Simulation summary

LDA predicts that Mo₂Pt₂Se₅Te₃ [P3m1, trigonal] (remark: doubtful: the average over energy may be far from the value at the Fermi level itself, and can even change the other way) has a N(E) within ~0.4 eV of EF of 0.609 states/eV per atom.
HSE06 gives Ni₁₀HgAu [C2/m, monoclinic] (+6.75% shear strain between [010] and [100]) (remark: doubtful: the cell isn't fully relaxed) a N(E) within ~0.4 eV of EF of 0.249 states/eV per atom, a spin polarisation in the vicinity of the Fermi level of -8.02 %, a maximum local spin moment of 0.944 μ_B, a strain energy of -27.05 meV/atom and a τ_shear of 5.436 GPa.
HSE06 gives MnS6F2 [C2/m] (-3.6% biaxial strain in the (010) plane, other dimensions held) a maximum local spin moment of 4.209 μ_B.
WC predicts that fluorite-type NiSi₂ (-1.5% biaxial strain in the (001) plane) has a volume of 13.1 Å^3/atom. In the lab, unstrained NiSi2 (Fm-3m) shows a volume of 13.17 Å³/atom (diffraction).
GGA-PBEsol gives Y₅Cu₄Ga [P4/mmm, tetragonal] a formation energy per atom of -0.31 eV atom⁻¹.
GGA-PBEsol gives FeGaAl [I4mm] (at 8 GPa) a volume of 11.9 Å^3/atom.
HSE06 predicts that ScZrNO₂ [I2₁2₁2₁, orthorhombic] has a volume of 12.4 Å^3/atom.
GGA-PBEsol gives Au₆In₅ [C2/m, monoclinic] (-1.5% uniaxial strain along [100]) a N(E) within ~0.4 eV of EF of 0.328 states/eV per atom, a strain energy of 0.935 meV/atom and a uniaxial tensile stress (negative in compression) of -1.042 GPa.
SevenNet-0 (machine-learned potential) predicts that Au₂CuSn [Fm-3m, cubic] has a formation energy per atom of 0.01 eV atom⁻¹.
HSE06 gives Zr₃RuZn₂ [I4/mmm, tetragonal] (I4/mmm order with 56% unlike pairs) (remark: doubtful: it includes the strain energy of another functional's geometry) an energy relative to the P4/mmm ordering of 32.50 meV/atom.
r2SCAN+rVV10 predicts that In4BN4Sb [R3m] has a volume of 16.4 Å^3/atom.
GGA-PBEsol predicts that Ga₂AlAs₃ [Cmc2₁, orthorhombic] (Cmc21 order with 56% unlike pairs) has a calculated smallest direct gap of 0.866 eV.
MACE-MPA-0 (machine-learned potential) predicts that Fe₃Cu₄ [R3, rhombohedral] (remark: without LO-TO splitting) has an ω_max(Γ) of 210 cm^-1.
PET-OMAD-S+D3(BJ) (machine-learned potential) predicts that YAuO2 [P63/mmc] (-3% uniaxial strain along [11-20]) has a strain energy of 6.988 meV/atom and a uniaxial tensile stress (negative in compression) of -4.509 GPa.
MS1 gives Pd₂NiSn₄ [R-3m, rhombohedral] a N(E) within ~0.2 eV of EF of 0.353 states/eV per atom.
EAM (force field) gives TaWAl10 [P312] a min. optical phonon freq. at Γ (imag. as negative) of 35.99 cm^-1.
GGA-PBEsol predicts that CaZn₇O₁₂ [Im-3, cubic] (+1% biaxial strain in the (001) plane) has a volume of 10.3 Å^3/atom.
r2SCANh gives OsTlBr6 [R-3m] a maximum local spin moment of 2.099 μ_B.
GGA-PBEsol predicts that Mg3Pt2In2 [R-3m] has a B0 of 95 GPa.
SCAN+rVV10 predicts that MgMn2SSe2 [Imm2] (on the lattice of MgZn2SSe2) has a magnetic moment per atom of 1.67 Bohr magnetons per atom.
GGA-PBEsol predicts that Cu₂HgGeSeTe₃ [Cm, monoclinic] has a mean bond length between the Se site and its 3 nearest neighbours of 2.408 angstrom.
HSE06 gives TiMnIrSn [F-43m, cubic] a formation energy per atom of -0.28 eV atom⁻¹.
HSE06 predicts that ZrAuCuIn [F-43m] has a N(E) within ~0.2 eV of EF of 0.307 states/eV per atom.
rev-vdW-DF2 gives TiMoReS₆ [Cm, monoclinic] (+1.2% uniaxial strain along [100]) a volume of 17.9 Å^3/atom.